First-principles data

optB88-vdW predicts that a free-standing 2D crystal of BiInSe₂Te (R3m, No. 160) (3-layer) has a calculated direct gap Eg,dir of 0.974 eV.

HSE06@PBE gives a free-standing 2D crystal of ordered GaSe₀.₅S₀.₅ (R3m, No. 160) (4-layer) a calculated direct gap Eg,dir of 1.873 eV.

PBEsol gives an ordered In₀.₅Ga₀.₅N(010) slab (Cm, No. 8) (15.1 Å thick layer) a calculated direct gap Eg,dir of 0.777 eV. Measurements on In0.5Ga0.5N (alloy, wurtzite, P63mc) find a band gap of 1.75 eV (film, 295 K, optical absorption).

HSEsol gives ordered CdSe₀.₅Te₀.₅ (P3m1, No. 156) a calculated direct gap Eg,dir of 0.905 eV.

WC gives Hf₂S₆Ti (C2/m, No. 12) a calculated direct gap Eg,dir of 0.404 eV.

PBE0@PBE gives ordered In₀.₅Al₀.₅Sb (P3m1, No. 156) a calculated direct gap Eg,dir of 1.578 eV.

HSE06 predicts that a free-standing 2D crystal of 2H-tin disulfide (1L) has a calculated direct gap Eg,dir of 2.683 eV. Experiment gives bulk SnS2 (CdI2 type (C6), P-3m1) a smallest direct gap of 2.88 eV (direct transition, optical absorption).

PBE0@PBE predicts that a free-standing 2D crystal of FeOCl-type hafnium nitride chloride (2-layer) has a calculated direct gap Eg,dir of 4.028 eV. In the lab, bulk HfNCl (R-3m) shows a smallest direct gap of 4.0 eV (powder, optical spectroscopy).

LDA gives In₂S₃ (indium(III) sulfide) (R-3c, No. 167) a calculated direct gap Eg,dir of 0.489 eV. In experiments on In2S3 (β, I41/amd), the smallest direct gap is 2.0 eV (300 K, optical).

HSE06@PBE predicts that a CdHgS₃Zn(11-20) slab (P3m1, No. 156) (8.2 Å thick layer) has a calculated direct gap Eg,dir of 2.300 eV.

HSEsol gives a (10-10) slab of AlN (aluminum nitride) (10.8 Å thick layer) a calculated direct gap Eg,dir of 3.882 eV. Measurements on bulk AlN (P63mc) find a band gap of 6.02 eV.

r2SCAN+D3(BJ) gives a (100) film of MgZn2Te3 (about 11 Å thick ({110} on the underlying cubic axes)) a calculated direct gap Eg,dir of 2.545 eV.

LDA predicts that an Ag₃AuS₂(0001) slab (R32, No. 155) (11.0 Å thick layer) has a calculated direct gap Eg,dir of 0.745 eV.

PBE gives the (11-20) surface of CuInSe2 (R3m) (6.2 Å film) a calculated direct gap Eg,dir of 0.365 eV. In experiments on bulk CuInSe2 (chalcopyrite, I-42d), the band gap is 1.04 eV (300 K).

HSE06@PBE gives a sheet of Ga2TeSe (R3m) (1 layer) a calculated direct gap Eg,dir of 1.928 eV. In experiments on GaTe0.5Se0.5 (alloy, monoclinic, C2/m), the band gap is 1.8 eV (nanostructure, photoluminescence).

r2SCAN predicts that Ga5AlN6 (P31m) has a calculated direct gap Eg,dir of 2.522 eV.

HSE06@PBE predicts that Al₄GeO₈ (C2/m, No. 12) has a calculated direct gap Eg,dir of 5.967 eV.

HSE06@PBE gives an ordered Cs₀.₅K₀.₅F(110) slab (P4/mmm, No. 123) (5.7 Å thick layer) a calculated direct gap Eg,dir of 6.125 eV.

PBE+D3(BJ) predicts that Hg₂IO (C2/c, No. 15) has a calculated direct gap Eg,dir of 0.972 eV.

SCAN predicts that a free-standing 2D crystal of GaSeTeTl (R3m, No. 160) (2-layer) has a calculated direct gap Eg,dir of 0.662 eV.

HSE06@PBE predicts that a FHNa₂(110) slab (P4/mmm, No. 123) (7.0 Å thick layer) has a calculated direct gap Eg,dir of 4.800 eV.

PBEsol predicts that alpha-quartz germania has a calculated direct gap Eg,dir of 3.585 eV. In the lab, it shows a band gap of 6.6 eV (hexagonal, quartz type).

LDA predicts that MgIn₂Se₄ (magnesium indium selenide) (R-3m, No. 166) (remark: doubtful: the gap is so narrow that the bands may be crossed or inverted) has a calculated direct gap Eg,dir of 0.137 eV.

HSE06 gives an ordered LiZnP₀.₅As₀.₅(11-20) slab (R3m, No. 160) (6.2 Å thick layer) a calculated direct gap Eg,dir of 1.782 eV.